Calculated properties

Formula & Space group & System & experiment & Method & Remark & Result \\
\hline
Cr₂AsO₆ & P312, trigonal & - & - & r2SCAN & the magnetic order is undecided & largest atomic moment 2.39 μB; magnetisation 0.69 T; size of the spin polarisation at Fermi level 100 %; lead of parallel spins over the best other order 1.8 meV per magnetic atom \\
Tl₂ReBr₆ & I4/m, tetragonal & - & - & r²SCAN+rVV10 & - & largest atomic moment 1.92 μB; magnetisation 0.00 T; lead of parallel spins over the best other order -20 meV per magnetic atom \\
K2TlSbTe4 & I-42m & - & - & HSE06 & - & computed band gap 0.8 eV \\
Tl₄MnS₃ & P-3m1, trigonal & - & - & r2SCAN & - & density 7.25 g/cm³; energy above competing phases 39 meV/atom; cohesive energy 3.12 eV/atom \\
Ra₂TiTaO₆ & Fm-3m, cubic & - & - & HSE06 & - & computed least direct gap 1.80 eV; density 9.20 g/cm³ \\
Fe2Hf3Ta2O13 & P1 & - & - & PBE & - & largest atomic moment 3.18 μB; magnetisation 0.00 T; lead of parallel spins over the best other order -40 meV per magnetic atom \\
TiMoSn & P63/mmc & - & - & r2SCAN & - & net magnetic moment 0.0 μB/atom \\
RbCaAs & Pnma, orthorhombic & - & - & r²SCAN+rVV10 & - & shear modulus 18 GPa; Young's modulus 44 GPa \\
dilithium metasilicate & C222₁, orthorhombic & gap: HSE06 & - & the Bethe-Salpeter equation (on r²SCAN's bands, from HSE06's gap) & - & photon energy of the first bright exciton (counted from HSE06's gap) 6.44 eV \\
cobaltous sulfide & P4₂/mnm, tetragonal & - & CoS (P63/mmc): volume 12.66 Å³/atom (diffraction) & r2SCAN & - & volume 18 Å³/atom \\
CsFeO3 & Pbcm & - & - & r2SCAN & - & density 4.14 g/cm³; energy above competing phases 81 meV/atom; cohesive energy 4.20 eV/atom \\
MoMn₃B₄ & Pm, monoclinic & - & - & r2SCAN & - & largest atomic moment 2.61 μB; magnetisation 1.20 T; size of the spin polarisation at Fermi level 30 %; lead of parallel spins over the best other order 53 meV per magnetic atom \\
Ag2Fe3O2F7 & Ima2 & transition: Néel & - & r²SCAN+U fit to orders, Monte Carlo & - & Néel temperature by the fit to orders 369 K \\
Ba₂OsH₆ & Fm-3m, cubic & - & - & r²SCAN+rVV10 & - & volume 14 Å³/atom \\
TiMoBe₄ & F-43m, cubic & - & - & r2SCAN & - & formation energy -0.3 eV/atom \\
LiSrP & P-6m2 & - & - & r²SCAN+rVV10 & - & computed band gap 1.1 eV \\
Ag₂HgC₄N₄ & P-1, triclinic & - & - & a learned potential, which relaxed it where DFT didn't & - & volume, as a learned potential alone relaxes it 18.85 Å³ per atom; formation energy, as a learned potential alone relaxes it 0.598 eV per atom; energy above rivals, as a learned potential alone relaxes it 627 meV per atom \\
LiMnF3 & P-1 & - & - & r2SCAN & - & volume 11 Å³/atom \\
BaVF₄ & Cmc2₁, orthorhombic & - & - & r2SCAN & - & formation energy -3.6 eV/atom \\
boron fluoride oxide & Pmc2₁, orthorhombic & - & - & HSE06 & - & computed band gap 8.5 eV \\
LaAsO₃ & P2₁/m, monoclinic & - & - & HSE06 & - & computed band gap 4.0 eV \\
TiV₂H₄ & I4/mmm, tetragonal & - & - & r2SCAN & - & volume 8 Å³/atom \\
CoF2 & I-42d & start: HSE06 & - & G0W0@HSE06 & - & band gap by G0W0 from HSE06 7.26 eV; least direct gap within one spin by G0W0 from HSE06 7.27 eV; splitting of the conduction edge between the spins by G0W0 from HSE06 0.00 eV; splitting of the valence edge between the spins by G0W0 from HSE06 0.00 eV \\
BaPbO3 & Imma & - & - & r2SCAN & - & bulk modulus 117 GPa \\
WMoNi₂P₄ & P-6m2, hexagonal & - & - & r2SCAN & - & formation energy -0.6 eV/atom \\
PuPtPb & F-43m & - & - & r2SCAN & - & volume 26 Å³/atom \\
Pb₂Os(CN)₄ & I4/mmm, tetragonal & - & - & r2SCAN & - & formation energy 0.3 eV/atom \\
CuFeCr₄S₈ & F-43m, cubic & double counting: fixed, kelvin: 600 & - & PBEsol+DMFT at 600 K with a fixed double counting, paramagnetic & - & paramagnet's gap by DMFT 0.0 eV; paramagnet's largest lasting local moment along one axis by DMFT 3.2 μB; largest instantaneous local moment along one axis by DMFT 3.29 μB \\
K2HfS3 & P63/mcm & - & - & r²SCAN+rVV10 & - & net magnetic moment 0.0 μB/atom \\
Cs₂ScGaBr₆ & Fm-3m, cubic & - & - & HSE06 & - & computed least direct gap 3.34 eV \\
Cs₂Np₂F₁₃ & P-3, trigonal & - & - & r2SCAN & - & formation energy -3.3 eV/atom \\
Na₂Pd₃Se₄ & Fmmm, orthorhombic & - & - & r2SCAN & - & formation energy -0.6 eV/atom \\